First-principles data

CHGNet 0.3.0+D3(BJ) (machine-learned potential) gives B3 beryllium telluride (+1% uniaxial strain along [111]) a volume of 21.8 A^3/atom.

DFT (PBE) predicts that rock-salt lutetium monosulfide (space group Fm-3m) has an electronic DOS in a window of about ±0.2 eV centered on the Fermi energy of 0.427 states/eV per atom, a ⟨v_F⟩ of 9.102 10⁵ m/s, a Drude ħω_p (rms average over x, y and z) of 7.409 eV and a mean ρ_0 × λ over crystal directions of 9.179 10⁻¹⁶ Ω m².

DFT (PBEsol) predicts that ZnTe (space group F-43m) has a volume of 28.0 A^3/atom. Experiment gives it a volume of 28.22 Å³/atom (diffraction).

DFT (LDA) predicts that NbGa3 (space group I4/mmm) (-0.75% biaxial strain in the (001) plane) has an electronic DOS in a window of about ±0.2 eV centered on the Fermi energy of 0.158 states/eV per atom, a ⟨v_F⟩ of 3.725 10⁵ m/s, an elastic strain energy of 2.015 meV atom⁻¹ and a half-trace of the in-plane stress tensor (compression negative) of -2.868 GPa.

DFT (PBEsol) gives Mg2SiO4 (space group Fd-3m) (+1.6% uniaxial strain along [001]) (remark: doubtful) a m_h* (harmonic average over directions) of 6.005 m_0.

DFT (r2SCAN) predicts that LaNi2P2 (space group I4/mmm) has a ρ × λ parallel to the c axis of 13.10 10⁻¹⁶ Ω m².

PET-OMAD-S (machine-learned potential) predicts that In2PAs (space group P3m1) (remark: without LO-TO splitting) has a top zone-centre optical mode of 297 cm^-1.

DFT (PBEsol) gives B1 barium sulfide (-2.4% biaxial strain in the (110) plane, other dimensions held) a static relative permittivity of 13.5. In the lab, unstrained BaS (Fm-3m) shows a static permittivity of 11.3.